First-principles data

- CaMgCu2Sb2 [P-3m1, #164]: r2SCAN cell volume per atom 21.1 Å³/atom
- Hf2ZrTiN4 [C2/m]: r2SCAN minimum first-shell coordination distance d_min of Ti 2.229 Å, maximum first-shell Ti–neighbour separation r_max 2.243 Å
- YbLa2O4I [P4/mmm], +3% biaxial strain in the (001) plane: PBEsol (remark: 4f levels left out) elastic strain energy 19.45 meV/atom, avg. in-plane stress (+ = tension) 5.525 GPa
- Hg3PdGa2Al3 [P-62m, #189]: PET-MAD-S 1.6 (machine-learned potential) (remark: without LO-TO splitting) ω_max(Γ) 255 cm-1
- Cu2HfP2 [P-3m1, #164], biaxial ε_∥ = -1.5%, (0001) plane: PBEsol softest optical mode frequency at q = 0 (negative if unstable) 122.8 cm-1
- FeNi2Sb [Fm-3m]: LDA (VWN) (remark: not the ground state) net magnetic moment μ 0.76 Bohr magnetons per atom
- Sr2PtAl [R3m]: HSE06 calculated bandgap energy 0.00 eV
- ZnBi2O6 [C2, #5]: PBEsol cell volume per atom 12.8 Å³/atom
- CaRhCoP2 [I-4m2, #119]: N12 net magnetic moment μ 0.11 Bohr magnetons per atom
- Hf4Ni4TlInSb2 [I-4, #82]: HSE06 calculated minimum direct band gap 0.416 eV
- MnRh2Cd4 [P4/mmm]: BLYP (remark: doubtful: it includes the strain energy of another functional's geometry) enthalpy of formation 0.04 eV per atom
- K2Ga2As3 [P2_1/c, #14], uniaxial strain ∥ [100]: +0.75%: LDA calculated bandgap energy 0.85 eV
- IrC4N2H4Br2 [Cmmm, #65]: LDA enthalpy of formation -0.19 eV per atom
- β-Li3PO4 [Pmn21], -3% uniaxial strain along [100]: PET-OMat-S (machine-learned potential) cell volume per atom 9.8 Å³/atom [observed: unstrained Li3PO4 (Pmn21): volume 9.72 Å³/atom (diffraction)]
- bcc tantalum, +1.12% [001]/[110] shear strain: HSE06 mean density of states in a window of roughly ±0.2 eV centred on E_F 1.072 states/eV per atom, average Fermi velocity 7.070 10⁵ m/s
- BaLaTi2O5 [P4/mmm, #123]: vdW-DF3-opt2 cell volume per atom 13.5 Å³/atom